First-principles data

[vdW-DF3-opt2] TiNbNi [Ima2]: volume per atom = 14.9 A^3/atom
[PBEsol] B2CTe [I-42d, No. 122], 5 GPa: volume per atom = 11.0 A^3/atom
[LDA] Rb2MgGeO4 [I-4]: volume per atom = 15.7 A^3/atom
[LDA] rock-salt SnTe [Fm-3m], -1% biaxial strain in the (111) plane: volume per atom = 30.2 A^3/atom; vs measured: unstrained SnTe (Fm-3m): volume 31.11 Å³/atom (diffraction)
[SCAN0] GaIn3P3Sb [Pmm2, No. 25]: volume per atom = 25.6 A^3/atom
[HSE06] MoP2 (molybdenum diphosphide) [Cmc21, No. 36], uniaxially strained by -1.5% along [100]: volume per atom = 14.3 A^3/atom
[PET-OMat-S (machine-learned potential)] AuB4Ba2Ir2Rh [C222, No. 21]: volume per atom = 18.2 A^3/atom
[r²SCAN] RbI (rubidium iodide) [P63/mmc, No. 194]: volume per atom = 50.7 A^3/atom; vs measured: RbI (Fm-3m): volume 49.21 Å³/atom (diffraction)
[r2SCANh] Ag2In2S3Se3Zn2 [P1, No. 1]: volume per atom = 24.3 A^3/atom
[GAM] Ca3MgO4 [P-43m, No. 215]: volume per atom = 16.6 A^3/atom
[PET-OMat-S (machine-learned potential)] Ga3InP3Sb [P3m1, No. 156], 2 GPa: volume per atom = 23.7 A^3/atom
[r2SCAN+SOC] HfInTiZn [P4mm, No. 99], (001) biaxial strain, ε = +2.4%: volume per atom = 18.5 A^3/atom
[PET-OMat-S (machine-learned potential)] BiLiSr [P4/nmm, No. 129]: volume per atom = 29.8 A^3/atom
[PBEsol] L10 CoPd: volume per atom = 12.7 A^3/atom
[r²SCAN] Cd2Mg3S3Se2 [Imm2, No. 44]: volume per atom = 25.1 A^3/atom
[HISS] AlSi2Y2 [Immm, No. 71]: volume per atom = 20.1 A^3/atom; vs measured: volume 20.17 Å³/atom (diffraction)